Computed values

formula  symmetry  case  measured  theory  remark  result
Ta-Mo-Ga compound Ta2MoGa  No. 225  same cell size and shape as Ta2MoHg  -  PET-MAD-S 1.6 (machine-learned potential)  -  lowest optical-branch frequency at the BZ center (negative for an imaginary mode) 73.22 cm^-1
ordered EuS0.5Te0.5  No. 166  -  -  PET-OMat-S (machine-learned potential)  without LO-TO splitting  highest-frequency Γ mode without LO–TO splitting 193 cm^-1
FeLiP2O7  No. 4  -  volume 11.51 Å³/atom (diffraction)  PBE+U  -  cell volume per atom 12.2 A^3/atom
NaLiClBr  No. 160  (0001) plane strained biaxially by +1.5%  -  r2SCAN meta-GGA  -  theoretical minimum direct energy gap 5.275 eV
Zn4Te3O  No. 8  -  -  MACE-MPA-0 (machine-learned potential)  -  formation energy from the elements -0.59 eV/atom
polar orthorhombic HfO2  No. 29  -  HfO2 (P21/c): volume 11.53 Å³/atom (diffraction)  SevenNet-0 (machine-learned potential)  -  cell volume per atom 11.2 A^3/atom
ordered Ge0.5Sn0.5O  No. 99  -  -  vdW-DF-cx  -  cell volume per atom 16.0 A^3/atom
SiWSe5  I4mm  -  -  PET-OMAD-S (machine-learned potential)  -  lowest optical-branch frequency at the BZ center (negative for an imaginary mode) -42.59 cm^-1
ordered GaTe0.25Se0.75  No. 156  (0001) plane strained biaxially by -2%  -  RPBE+D3  -  theoretical bandgap energy 0.76 eV
Cd4HgS4Se  No. 119  -  -  DFT-LDA  -  formation energy from the elements -0.56 eV/atom
Ge2BiSb3Se8  C222  -  -  MACE-MPA-0 (machine-learned potential)  -  cell volume per atom 27.1 A^3/atom
HfZrS3Se  -  sheet  -  HSE06 hybrid DFT  -  electron affinity χ 5.04 eV
gadolinium gallium boride (GdGa3B3)  No. 160  -  -  DFT (PBEsol)  doubtful  density of states within about 0.2 eV of the Fermi energy 0.627 states/eV per atom; spin polarization near the Fermi level -68.89 %
rubidium manganese telluride (RbMnTe2)  No. 119  (100) plane strained biaxially by +1%  -  DFT (PBE)  -  cell volume per atom 35.7 A^3/atom
Ag-In-Sn compound AgInSn  No. 8  -  -  DFT (PBE)  -  cell volume per atom 23.8 A^3/atom
lithium tantalum niobium oxide (Li2TaNbO6)  No. 148  -  -  DFT (PBE)  -  hole eff. mass (directional harmonic avg.) 1.868 mₑ
indium copper oxide (InCu7O4)  No. 10  -  -  HSEsol  -  theoretical bandgap energy 0.85 eV
6H-SiC  -  (0001) plane strained biaxially by +4.5%  SiC (6H, P63mc): hole mass 1 m_e (p-type, Hall measurements)  DFT (PBEsol)  -  hole eff. mass (directional harmonic avg.) 0.514 mₑ; energy relative to the unstrained structure 70.15 meV atom⁻¹; average in-plane normal stress (+ tensile, − compressive) 22.13 GPa
hafnium tantalum silicide (HfTa3Si4)  No. 51  -  -  MACE-MPA-0 (machine-learned potential)  -  lowest optical-branch frequency at the BZ center (negative for an imaginary mode) -71.85 cm^-1
ordered Ga0.75Al0.25N  No. 38  -  Ga0.75Al0.25N (alloy, P63mc): band gap 3.95 eV (film, 106 nm, 300 K, spectroscopic ellipsometry)  HSE06@PBE  -  theoretical minimum direct energy gap 3.538 eV
strontium lanthanum vanadium oxide (Sr2La2V4O11)  No. 1  -  -  PBE+U  -  formation energy from the elements -3.01 eV/atom
AlB2P3  Cmc21  at 16 GPa  -  r2SCAN meta-GGA  -  cell volume per atom 12.8 A^3/atom
MnBi2Te4  -  sheet  -  r2SCAN meta-GGA  -  ionization potential (IP) 4.93 eV
Ti-Al compound TiAl  No. 187  (11-20) plane strained biaxially by -1.6%  -  r2SCAN meta-GGA  without LO-TO splitting  highest-frequency Γ mode without LO–TO splitting 368 cm^-1